DFT results

HSE06@PBE predicts that Cd2SSe (I2_12_12_1, orthorhombic) ((001) biaxial strain, ε = +2%) has a calculated smallest valence-to-conduction band gap at the same k-point of 1.457 eV.
DFT-r2SCAN predicts that hafnium vanadium oxide (HfVO4) (P-4m2, tetragonal) has a largest on-site spin moment of 1.092 Bohr magnetons.
MACE-MPA-0 (machine-learned potential) gives MgSb2O6 (magnesium antimonate) (P4_2/mnm, tetragonal) an atomic volume of 11.5 Å^3/atom. Experiment gives it a volume of 10.97 Å³/atom (diffraction).
DFT-PBEsol predicts that tantalum niobium nitride (TaNbN2) (Imm2, orthorhombic) has an atomic volume of 10.6 Å^3/atom.
revTPSS predicts that barium zirconium ruthenium oxide (Ba2ZrRuO6) (C2/m, monoclinic) has a calculated bandgap of 0.00 eV.
rev-vdW-DF2 gives WReSeTe3 (P3m1) a volumetric mass density of 9.439 g/cm^3, a mean nearest-neighbour (NN) spacing of 2.662 Å, an a of 3.537 Å, a unit-cell parameter c of 13.51 Å and an average distance from the Re site to its 6 nearest neighbors of 2.615 Å.
PBE+D3(BJ) gives InBNP (P3m1, trigonal) a ΔH_f of 0.38 eV/atom.
DFT-PBEsol gives rhenium silicide (Re2Si) (P6_3/mmc, hexagonal) a ΔH_f of 0.23 eV/atom.
DFT-PBEsol gives Ru3Co intermetallic (P-6m2, hexagonal) an a of 2.660 Å, a unit-cell parameter c of 8.279 Å, a volumetric mass density of 11.86 g/cm^3, a mean nearest-neighbour (NN) spacing of 2.559 Å, a shortest center-to-vertex distance in the Co coordination polyhedron of 2.542 Å and a d_max from Co to its first coordination shell of 2.660 Å.
revPBE gives Mn2FeTe3 (R-3c) (at 4 GPa) a mean density of states in a window of roughly ±0.4 eV centred on E_F of 1.048 states/eV per atom, an electron spin polarization in an energy window around E_F of -29.75 % and a largest on-site spin moment of 2.135 Bohr magnetons.
DFT-PBEsol gives BaSrHf2O6 (P4/mmm) (+1.5% biaxial strain in the (110) plane) a strain energy per atom of 6.248 meV per atom and an avg. in-plane stress (+ = tension) of 4.854 GPa.
DFT-r2SCAN predicts that Sr3HfZr2O9 (P4/mmm) has an electron band mass of 0.52 m₀.